Q: What does r2SCAN give for Ta2TiSi2C5 (P3m1) (ordered P3m1 structure with 30% unlike-atom pairs)?
A: The volume is 12.4 Å³ per atom.

Q: What does r2SCAN give for Ga3NAs2 (Imm2)?
A: The volume is 18.3 Å³ per atom.

Q: What does r2SCAN give for Ti3WAlCo (Amm2)?
A: The volume is 15.3 Å³ per atom.

Task: estimate the PET-OMAD-S (machine-learned potential) result for NbW7 (P4/mmm).
Answer: volume 15.9 Å³ per atom

Task: estimate the HSE06 result for Hf5Mn4Co (P4/mmm) (remark: doubtful: it relaxed to a cell whose proportions differ from the given one's by over 8%).
Answer: volume 17.6 Å³ per atom

Task: estimate the PBEsol result for La2Cr3Si (P63/mmc).
Answer: volume 18.3 Å³ per atom

Task: estimate the HSE06+D3(BJ) result for TiTaSTe3 (P3m1).
Answer: volume 22.8 Å³ per atom

Q: What does rev-vdW-DF2 give for W2ReS4Se2 (Cm) (at 2 GPa)?
A: The volume is 17.9 Å³ per atom.

Task: estimate the r2SCANh result for SC16 GaAs (Pa-3) (+0.8% biaxial strain in the (001) plane).
Answer: volume 21.2 Å³ per atom
In the lab, unstrained GaAs (F-43m) shows a volume of 22.59 Å³/atom (diffraction).

Q: What does r2SCAN give for Sc3C2 (R-3m) (at 5 gigapascals)?
A: The volume is 15.9 Å³ per atom.

Q: What does HSE06 give for MnZrF6 (manganese hexafluorozirconate) (R-3) (remark: doubtful)?
A: The volume is 17.6 Å³ per atom.

Task: estimate the N12 result for ordered In0.25Ga0.75P0.5Sb0.5 (Cmm2).
Answer: volume 25.2 Å³ per atom

Q: What does SG4 give for HgCdSTe (R3m) (+1% biaxial strain in the (0001) plane)?
A: The volume is 30.0 Å³ per atom.

Q: What does PBEsol give for YAgSe2 (C2/m)?
A: The volume is 24.7 Å³ per atom.

Task: estimate the PET-MAD-S 1.6+D3(BJ) (machine-learned potential) result for ordered Cd0.375Hg0.25Zn0.375S (P3m1) (-1.5% axial strain in the [0001] direction).
Answer: volume 22.8 Å³ per atom

Q: What does SCAN+rVV10 give for V2W2Mo3 (C2/m)?
A: The volume is 14.8 Å³ per atom.

Q: What does r2SCAN give for ScTaZn4 (P63mc)?
A: The volume is 15.5 Å³ per atom.

Q: What does r2SCAN+D3(BJ) give for C4H12Br4FeP (F-43m)?
A: The volume is 15.1 Å³ per atom.

Q: What does PET-OMat-S (machine-learned potential) give for CuNiO2 (Pmmm) (-0.5% axial strain in the [010] direction)?
A: The volume is 10.8 Å³ per atom.

Q: What does LDA give for ZnSnGePAs (P1)?
A: The volume is 20.9 Å³ per atom.

Q: What does HSE06 give for Sc3AuGa3Ge2 (P-62m)?
A: The volume is 18.1 Å³ per atom.

Q: What does MACE-MPA-0 (machine-learned potential) give for ordered ScW0.5Mo0.5 (P4mm)?
A: The volume is 19.2 Å³ per atom.

Q: What does SCAN give for Al3B2Sb5 (I-4m2)?
A: The volume is 24.6 Å³ per atom.

Task: estimate the AM05 result for ordered Cd0.25Mg0.5Zn0.25S (P3m1).
Answer: volume 22.8 Å³ per atom

Task: estimate the MS-PBEl result for Sc2FeAl4Si2 (I4/mmm).
Answer: volume 16.8 Å³ per atom

Q: What does MACE-MPA-0 (machine-learned potential) give for Cs2Te3 (Cmc21) (+1% axial strain in the [100] direction)?
A: The volume is 49.7 Å³ per atom.

Q: What does r2SCAN give for MgTiAg4 (Cmmm) (+0.75% axial strain in the [100] direction)?
A: The volume is 17.2 Å³ per atom.

Q: What does SG4 give for Sn5CdTe6 (C2/m) (+2% axial strain in the [010] direction)?
A: The volume is 30.1 Å³ per atom.

Q: What does vdW-DF-cx give for MgGeS2 (P4/mmm)?
A: The volume is 19.1 Å³ per atom.

Q: What does r2SCAN give for Ag3Sn (Imm2)?
A: The volume is 19.0 Å³ per atom.
Experimentally, Ag3Sn (Pmmn) has a volume of 18.49 Å³/atom (diffraction).

Q: What does MACE-MPA-0 (machine-learned potential) give for Nb2PbO6 (C2/c)?
A: The volume is 13.8 Å³ per atom.
Experiment gives Nb2PbO6 (R3m) a volume of 13.62 Å³/atom (diffraction).

Task: estimate the HSE06 result for NbCu2Al (P4/mmm).
Answer: volume 14.0 Å³ per atom